Computed values

monoclinic manganese metagermanate
functional: AM05
remark: not the ground state
largest single-site spin moment (m_max): 4.460 μB
measured: ordered moment 4.29 μB (for Mn, 4 K, neutron powder diffraction)